Computed values

Within PW91, CdHgSSe (R3m) (-1% biaxial strain in the (0001) plane) is found to have a theoretical band gap of 0.00 eV.

Within HSE06@PBE, sodium metagallate (NaGaO2) (P6_3/mmc) is found to have a theoretical direct band gap of 2.834 eV.

CaMgAsBr (Pmm2) was studied in MS2, where its theoretical direct band gap equals 1.713 eV.

InGaSeTe (P-6m2) was studied in PBE+D3(BJ), where its cell parameter a equals 4.054 Å, its c-axis lattice parameter equals 16.55 Å, its crystallographic density D_x equals 5.516 g/cc and its average nearest-neighbor distance equals 2.611 Å.

Within GGA-PBE, FeNiB2 (Pmn2_1) (uniaxial strain ∥ [100]: +1.5%, transverse dimensions constant) is found to have an average nearest-neighbor distance of 1.976 Å, a min. Ni–1NN distance of 2.136 Å and a longest center-to-vertex distance in the Ni coordination polyhedron of 2.217 Å.

Nb2W5 (C2/m) was studied in MACE-MPA-0 (machine-learned potential), where its compression modulus equals 323 GPa.

InB5N6 (Cm) was studied in rev-vdW-DF2, where its electron band mass equals 0.50 m0.

Within HSE06@PBE, a sheet of Bi2Te3 is found to have an ionization potential (IP) of 5.58 eV.

Within GLLB-SC, Cu2InAlO4 (C2/m) (-1.6% [010] uniaxial strain) is found to have a theoretical direct band gap of 2.676 eV.

Within MEAM (force field), MnFeNi2 (Pmmm) (ε_biax = +2.4% in the (001) plane, all other strains zero) (remark: not the ground state) is found to have an energy relative to the unstrained structure of 15.63 meV/atom and an average in-plane stress (tensile positive) of 8.455 GPa.

CoNiSn2 (Pmm2) was studied in GGA-PBE, where its total magnetic moment per atom equals 0.11 μ_B/atom.

Within AM05, Mn2PtPd5 (P4/mmm) (in the unit cell of Mn2PtNi5) is found to have a DOS within ~0.2 eV of E_F of 0.891 states/eV per atom, a spin polarization around the Fermi energy of 42.36 % and a maximum spin magnetic moment on a single atom of 3.248 μB.

A sheet of VSnSe4 (uniaxial ΔL/L_0 = +1% along the in-plane direction orthogonal to a shortest lattice vector) was studied in r²SCAN, where its electron work function equals 5.75 eV.

Within GGA-PBE, NiAl2In (P2/m) (-2.4% biaxial strain in the (001) plane) (remark: doubtful) is found to have a DOS within ~0.2 eV of E_F of 0.294 states/eV per atom and an energy relative to the unstrained structure of 7.376 meV/atom.

LiBiCl4 (C2/m) was studied in PET-MAD-S 1.6+D3(BJ) (machine-learned potential), where its compression modulus equals 17 GPa.

Within DFT-LDA, SnSi5 (P3m1) is found to have a formation enthalpy of 0.10 eV per atom.

Within DFT-LDA, PbSi2C2Sn (P3m1) (remark: doubtful: it includes the strain energy of another functional's geometry) is found to have a formation enthalpy of 0.07 eV per atom.

Experimentally, unstrained As (R-3m) has a highest zone-centre phonon of 255.7 cm⁻¹ (single crystal, Raman scattering at room temperature). Within SevenNet-l3i5+D3(BJ) (machine-learned potential), α-arsenic (-2.4% [1-100] uniaxial strain) (remark: without LO-TO splitting) is found to have a top zone-centre optical mode of 241 cm^-1.

Within GGA-PBE, ZnFe2Se4 (Fd-3m) (spins ferromagnetic) is found to have a cell parameter a of 10.23 Å, a crystallographic density D_x of 6.109 g/cc and an average nearest-neighbor distance of 2.429 Å.

scandium orthotantalate (ScTaO4) (Cmmm) was studied in GGA-PBE, where its transverse elastic wave velocity in the polycrystal equals 3.763 km s⁻¹ and its Debye temperature (elastic) equals 542.8 K.

Within PBE+D3(BJ), CdI2-type zirconium(IV) selenide (in the unit cell of SnSe2) is found to have a Hill-averaged shear modulus G_H of 23.97 GPa, a modulus of elasticity (Hill average) of 56.78 GPa, a second-order elastic constant C11 of 97.54 GPa, a second-order elastic constant C12 of 15.38 GPa and a second-order elastic constant C13 of 7.27 GPa.

graphite (C) (P63/mmc) (+1% biaxial strain in the (0001) plane) was studied in GFN1-xTB (tight binding), where its lowest optical phonon frequency at Γ (imaginary shown as negative) equals 21.97 cm^-1.

Within GGA-PBEsol, Ba2SrCaTi4O12 (I4/mmm) (biaxial ε_∥ = -2%, (110) plane) is found to have a mean atomic volume of 11.8 Å³/atom.

rock-salt titanium(III) nitride (-2.4% [111] uniaxial strain) was studied in GFN1-xTB (tight binding), where its energy relative to the unstrained structure equals 4.329 meV/atom and its uniaxial stress σ (positive in tension) equals -6.712 GPa.

When GaP (P63mc) is measured, a = 3.842, c = 6.335 Å (nanostructure, synchrotron X-ray diffraction). When GaP (zinc blende, F-43m) is measured, the density is 4.138 g/cm³. Within GGA-PBE, wurtzite gallium monophosphide (P6_3mc) is found to have a cell parameter a of 3.880 Å, a c-axis lattice parameter of 6.393 Å, a crystallographic density D_x of 4.012 g/cc, an average nearest-neighbor distance of 2.381 Å and a shortest Ga–X distance (X any atom) of 2.381 Å.

MoAsF (R3m) (+1.5% uniaxial strain along [1-100]) was studied in rVV10 (remark: doubtful), where its directional harmonic mean hole mass ⟨1/m_h*⟩⁻¹ equals 1.882 m0.

Within PET-OMat-S (machine-learned potential), TiVCN (P3m1) is found to have a lowest optical phonon frequency at Γ (imaginary shown as negative) of 240.1 cm^-1.

MgZnSSe (P3m1) was studied in r²SCAN, where its mean atomic volume equals 22.7 Å³/atom.

NaFeNb2O6 (P4/mmm) was studied in GGA-PBE, where its mean atomic volume equals 12.5 Å³/atom.

Sr3CdIrO6 (R-3c) (-0.8% biaxial strain in the (0001) plane) was studied in DFT-LDA, where its mean atomic volume equals 13.3 Å³/atom.

Within PBEsol+U, La3LuO6 (Pm) is found to have a theoretical band gap of 3.66 eV.

Within HSE06@PBE, GaBP2 (P3m1) (+1.6% biaxial strain in the (0001) plane, other dimensions held) is found to have a theoretical direct band gap of 1.687 eV.